Simulation summary

With DFT-PBE, we obtain for rhombohedral KNaTaNbO₆ [R3] (SL with (m, n) = (1, 1)) an effective mass of electrons of 0.60 m0.
With SCAN, we obtain for a sheet of Ti2Te2P (two layers, turned 180°, Te over Te) a mean density of states in a window of roughly ±0.2 eV centred on EF of 0.406 states/eV per atom.
With optB88-vdW, we obtain for a sheet of PbTl2GeTe2 a mean density of states in a window of roughly ±0.2 eV centred on EF of 0.083 states/eV per atom.
Calculations on monoclinic Sc₂NbVSi₄ [Pm] (SL with (m, n) = (1, 1)) with PET-OMAD-S (machine-learned potential) yield a bulk modulus B0 of 134 GPa.
Calculations on orthorhombic Li₂BiSbS₄ [Pmma] (SL with (m, n) = (2, 2)) with DFT-PBE yield a formation energy per atom of -0.6 eV per atom.
Calculations on trigonal Ge₂NbSiC₂Sn₂ [P3m1] (SL with (m, n) = (2, 2)) with DFT-PBEsol yield a crystallographic density Dx of 5.845 g/cm³, a mean NN distance of 2.150 Å, a lattice parameter a of 3.617 Å, a unit-cell edge length c of 26.46 Å, an average nearest-neighbor distance for silicon atoms of 1.877 Å and an average nearest-neighbor distance for niobium atoms of 2.066 Å.
Calculations on tetragonal BaSrTi₂O₆ (BST 50/50) [P4/mmm] (SL with (m, n) = (2, 2)) with DFT-PBEsol (remark: doubtful) yield a directionally averaged hole effective mass (harmonic mean) of 1.178 m0.
With vdW-DF-cx, we obtain for trigonal HfTiCN [P3m1] a mean density of states in a window of roughly ±0.4 eV centred on EF of 0.377 states/eV per atom.
Calculations on trigonal AlInB₂N₄ [P3m1] (SL with (m, n) = (2, 2)) with DFT-PBEsol yield an atomic volume of 9 A^3/atom.
Calculations on rhombohedral Hg₂PbGeO₆ [R32] (SL with (m, n) = (2, 2)) with DFT-r2SCAN (remark: doubtful: it includes the strain energy of another functional's geometry) yield a formation energy per atom of -0.9 eV per atom.
Calculations on rhombohedral Pt₃Sn₂TeS [R3m] with DFT-PBE yield a formation energy per atom of -0.3 eV per atom.
Calculations on tetragonal Ba₂F₂BrCl [P4mm] (SL with (m, n) = (1, 1)) with DFT-PBEsol yield an atomic volume of 24 A^3/atom.
Calculations on trigonal In₂GaSb₃ [P3m1] with DFT-r2SCAN yield a mean density of states in a window of roughly ±0.4 eV centred on EF of 0.037 states/eV per atom.
With DFT-PBE, we obtain for B2 MgAu [Pm-3m] a mean density of states in a window of roughly ±0.4 eV centred on EF of 0.282 states/eV per atom.
With r2SCAN+D3(BJ), we obtain for an atomically thin sheet of InGaSSe (remark: doubtful) an electron affinity χ of 4.4 eV.
Calculations on monoclinic Th₂N₂BrCl [P2₁/m] (SL with (m, n) = (2, 2)) with DFT-r2SCAN (remark: doubtful) yield a directionally averaged hole effective mass (harmonic mean) of 1.153 m0.
Calculations on bct elemental tin [I4/mmm] with DFT-PBE yield a mean density of states in a window of roughly ±0.4 eV centred on EF of 0.546 states/eV per atom, an isotropically averaged Drude plasma energy of 10.78 eV, an in-plane Drude plasma frequency of 10.90 eV, a free-carrier plasma energy in the c direction of 10.53 eV, a (ρλ)_avg over directions of 6.464 10⁻¹⁶ Ω m² and a ρλ perpendicular to the c-axis of 6.283 10⁻¹⁶ Ω m².
Calculations on an atomically thin sheet of HfSeTe with PBE+D3(BJ) yield a mean density of states in a window of roughly ±0.2 eV centred on EF of 0.223 states/eV per atom.
Calculations on cubic RuSi₂ [Fm-3m] with DFT-PBEsol yield an atomic volume of 15 A^3/atom.
With PBE+D3(BJ), we obtain for an atomically thin sheet of GaTe (gallium(II) telluride) (two monolayers in the same orientation, tellurium above tellurium) a computed minimum vertical band gap of 1.507 eV.
Calculations on orthorhombic SnPbGeSi [Pmm2] (SL with (m, n) = (3, 3)) with DFT-PBE (remark: doubtful: the k-mesh, or the interpolation on it, may be too coarse) yield a mean density of states in a window of roughly ±0.4 eV centred on EF of 0.094 states/eV per atom.
With DFT-PBEsol, we obtain for tetragonal In₂AsP [P-4m2] an atomic volume of 27 A^3/atom.
Calculations on monoclinic TiNbRe₂ [C2/m] with LAK yield an atomic volume of 16 A^3/atom.
When BaFI (P4/nmm) is measured, the volume is 28.74 Å³/atom (diffraction). With DFT-PBEsol, we obtain for matlockite-type BaFI [P4/nmm] an atomic volume of 28 A^3/atom.